{"compound": "H₄PF", "space_group": "P6₃mc", "method": "PBEsol", "remark": "doubtful", "lattice constant a [Å]": 5.746, "lattice constant c [Å]": 9.276}
{"compound": "HfZrTi₂N₄", "space_group": "Pmm2", "method": "PBEsol", "lattice constant a [Å]": 3.037, "lattice constant b [Å]": 5.241, "lattice constant c [Å]": 5.262}
{"compound": "HfSeS", "space_group": "Cm", "system": "Sb replacing Se (site 1 of 2), dopant: Sb, 5.56%", "method": "PBE+D3(BJ)", "lattice constant a [Å]": 6.347, "lattice constant b [Å]": 10.98, "lattice constant c [Å]": 5.949, "mean distance from the doped site to its 3 nearest neighbours [Å]": 2.867, "change in volume per atom [%]": -0.289}
{"compound": "FeB-type titanium monosilicide", "method": "PBE", "lattice constant a [Å]": 6.532, "lattice constant b [Å]": 3.647, "lattice constant c [Å]": 5.007, "experiment": "a = 6.55, b = 3.64, c = 4.99 Å (published cell of synthetic TiSi, on the paper's own axes)"}
{"compound": "BiSbSeTe₂", "space_group": "Pm", "system": "I replacing Te (next to 1 Bi, 2 Sb and 3 Te), dopant: I, 12.5%", "method": "PBE+D3(BJ)", "lattice constant a [Å]": 7.430, "lattice constant b [Å]": 4.310, "lattice constant c [Å]": 10.10, "mean distance from the doped site to its 6 nearest neighbours [Å]": 3.400, "change in volume per atom [%]": 1.823}
{"compound": "CdZn₅", "space_group": "P-6m2", "method": "r2SCAN", "lattice constant a [Å]": 2.900, "lattice constant c [Å]": 12.84}
{"compound": "Ga₃AlN₄", "space_group": "Cmmm", "method": "PBE", "lattice constant a [Å]": 5.975, "lattice constant b [Å]": 8.452, "lattice constant c [Å]": 2.987}
{"compound": "NaLiNb2O6", "space_group": "R3", "system": "F substituting for O (3-fold site), 1 in 24", "method": "PBEsol", "lattice constant a [Å]": 5.355, "lattice constant c [Å]": 13.78, "mean distance from the doped site to its 3 nearest neighbours [Å]": 2.218, "change in volume per atom [%]": 0.767}
{"compound": "MnP-type platinum monosilicide", "system": "Ge replacing Si, dopant: Ge, 25%", "method": "PBEsol", "lattice constant a [Å]": 5.629, "lattice constant b [Å]": 3.630, "lattice constant c [Å]": 5.958, "mean distance from the doped site to its 8 nearest neighbours [Å]": 2.655, "change in volume per atom [%]": 2.196}
{"compound": "Ta₂O₅ (tantalum(V) oxide)", "space_group": "Pmmn", "system": "Mo replacing Ta, dopant: Mo, 25%", "method": "PBE", "lattice constant a [Å]": 3.851, "lattice constant b [Å]": 13.10, "lattice constant c [Å]": 3.890, "mean distance from the doped site to its 6 nearest neighbours [Å]": 1.993, "change in volume per atom [%]": -1.073}
{"compound": "Ga₂AlP₂As", "space_group": "Imm2", "method": "PBEsol", "lattice constant a [Å]": 3.903, "lattice constant b [Å]": 3.904, "lattice constant c [Å]": 16.56, "density [g/cm³]": 3.993, "mean distance to the nearest neighbour [Å]": 2.380, "shortest distance between two atoms [Å]": 2.367}
{"compound": "Ga₂Al₄PAs₅", "space_group": "P3m1", "method": "LDA", "lattice constant a [Å]": 3.941, "lattice constant c [Å]": 19.49}
{"compound": "ε-Ag₃Sn", "method": "PBEsol", "lattice constant a [Å]": 4.769, "lattice constant b [Å]": 5.917, "lattice constant c [Å]": 5.148, "density [g/cm³]": 10.11, "mean distance to the nearest neighbour [Å]": 2.920, "shortest distance between two atoms [Å]": 2.915, "experiment": "a = 2.99, c = 4.81 Å (on the paper's own axes), density 9.93 g/cm³ (Cu3Ti type (oP8))"}
{"compound": "hcp metallic lithium", "space_group": "P6₃/mmc", "system": "substitutional Ga atom, 1-in-36 replacement", "method": "PBE", "lattice constant a [Å]": 3.029, "lattice constant c [Å]": 4.957, "mean distance from the doped site to its 12 nearest neighbours [Å]": 2.927, "change in volume per atom [%]": -2.971}
{"compound": "tetragonal SiS2", "space_group": "I-42d", "method": "PBE", "lattice constant a [Å]": 5.651, "lattice constant c [Å]": 8.715, "density [g/cm³]": 2.201, "mean distance to the nearest neighbour [Å]": 2.154, "shortest distance between two atoms [Å]": 2.154, "experiment": "a = 5.42, c = 8.718 Å (diffraction); SiS2 (orthorhombic, Ibam): density 2.02 g/cm³"}
{"compound": "Pb₅Sn₂S₄Se₃", "space_group": "Imm2", "system": "P replacing S (site 3 of 4), dopant: P, 12.5%", "method": "r2SCAN", "lattice constant a [Å]": 4.201, "lattice constant b [Å]": 5.995, "lattice constant c [Å]": 30.18, "mean distance from the doped site to its 6 nearest neighbours [Å]": 2.896, "change in volume per atom [%]": -1.197}
{"compound": "α-sodium aluminum dioxide", "system": "+1.2% biaxial strain in the (0001) plane, indexed on the ordered cell", "method": "PBE", "lattice constant a [Å]": 2.935, "lattice constant c [Å]": 16.04, "experiment": "unstrained NaAlO2 (α-NaFeO2 type, R-3m): a = 2.868, c = 15.88 Å"}
{"compound": "Cd₂Hg₂ZnS₅", "space_group": "Imm2", "method": "PBEsol", "lattice constant a [Å]": 4.057, "lattice constant b [Å]": 4.060, "lattice constant c [Å]": 28.98, "density [g/cm³]": 5.926, "mean distance to the nearest neighbour [Å]": 2.474, "shortest distance between two atoms [Å]": 2.359}
{"compound": "ZrSiC₂", "space_group": "P3m1", "method": "PBEsol", "lattice constant a [Å]": 3.302, "lattice constant c [Å]": 16.70}
{"compound": "Al2AsSb", "space_group": "P-4m2", "system": "Sn substituting for Sb, 1 in 8", "method": "PBEsol", "lattice constant a [Å]": 4.182, "lattice constant c [Å]": 5.954, "mean distance from the doped site to its 4 nearest neighbours [Å]": 2.614, "change in volume per atom [%]": 0.096}
{"compound": "SnGe", "space_group": "P6₃mc", "system": "C replacing Ge, 1-in-24 replacement", "method": "PBE", "lattice constant a [Å]": 4.348, "lattice constant c [Å]": 7.152, "mean distance from the doped site to its 4 nearest neighbours [Å]": 2.304, "change in volume per atom [%]": -2.397}
{"compound": "SrCaMg₄", "space_group": "P6₃mc", "method": "PBEsol", "lattice constant a [Å]": 6.310, "lattice constant c [Å]": 10.10}
{"compound": "In₂CTe", "space_group": "R3m", "system": "Bi replacing Te, 1-in-7 replacement", "method": "PBEsol", "lattice constant a [Å]": 3.926, "lattice constant c [Å]": 21.90, "mean distance from the doped site to its 4 nearest neighbours [Å]": 2.885, "change in volume per atom [%]": -0.086}
{"compound": "SnSi₇C₈", "space_group": "Pm", "method": "PBE", "lattice constant a [Å]": 5.472, "lattice constant b [Å]": 3.152, "lattice constant c [Å]": 10.36}
{"compound": "PtTe2", "space_group": "P-3m1", "system": "P substituting for Te, 1 in 18", "method": "PBEsol", "lattice constant a [Å]": 4.018, "lattice constant c [Å]": 5.122, "mean distance from the doped site to its 3 nearest neighbours [Å]": 2.452, "change in volume per atom [%]": -1.724}
{"compound": "Ta3Ru5B2", "space_group": "P4/mbm", "system": "Ti substituting for Ta (8-fold site), 1 in 12", "method": "PBE", "lattice constant a [Å]": 9.412, "lattice constant c [Å]": 3.013, "mean distance from the doped site to its 8 nearest neighbours [Å]": 2.620, "change in volume per atom [%]": -0.585}
{"compound": "hexagonal pentatitanium trisilicide", "system": "Ge replacing Si, dopant: Ge, 16.7%", "method": "PBEsol", "lattice constant a [Å]": 7.419, "lattice constant c [Å]": 5.087, "mean distance from the doped site to its 11 nearest neighbours [Å]": 2.718, "change in volume per atom [%]": 0.691}
{"compound": "In3GaS6", "space_group": "R3", "system": "Hg substituting for In (site 3 of 3), 1 in 9", "method": "PBEsol", "lattice constant a [Å]": 6.460, "lattice constant c [Å]": 17.39, "mean distance from the doped site to its 6 nearest neighbours [Å]": 2.700, "change in volume per atom [%]": 0.336}
{"compound": "Ti₄Si₃Ge", "space_group": "Fmmm", "system": "As replacing Si (next to 2 Ge, 2 Si and 8 Ti), dopant: As, 16.7%", "method": "r2SCAN", "lattice constant a [Å]": 7.276, "lattice constant b [Å]": 7.369, "lattice constant c [Å]": 9.114, "mean distance from the doped site to its 12 nearest neighbours [Å]": 2.868, "change in volume per atom [%]": 3.233}
{"compound": "Te (tellurium)", "space_group": "P4/mmm", "system": "substitutional Se atom (site 1 of 2), dopant: Se, 3.12%", "method": "PBEsol", "lattice constant a [Å]": 3.144, "lattice constant c [Å]": 3.150, "mean distance from the doped site to its 6 nearest neighbours [Å]": 3.091, "change in volume per atom [%]": -0.729}
{"compound": "CaMg4Y", "space_group": "F-43m", "system": "Mn substituting for Mg, 1 in 16", "method": "PBEsol", "lattice constant a [Å]": 8.523, "mean distance from the doped site to its 6 nearest neighbours [Å]": 2.933, "change in volume per atom [%]": -1.824}
{"compound": "Bi₂InSbTe₃Se₃", "space_group": "Cm", "method": "PBE+D3(BJ)", "lattice constant a [Å]": 19.74, "lattice constant b [Å]": 4.201, "lattice constant c [Å]": 7.315, "density [g/cm³]": 7.076, "mean distance to the nearest neighbour [Å]": 2.861, "β of the conventional cell [°]": 99.59}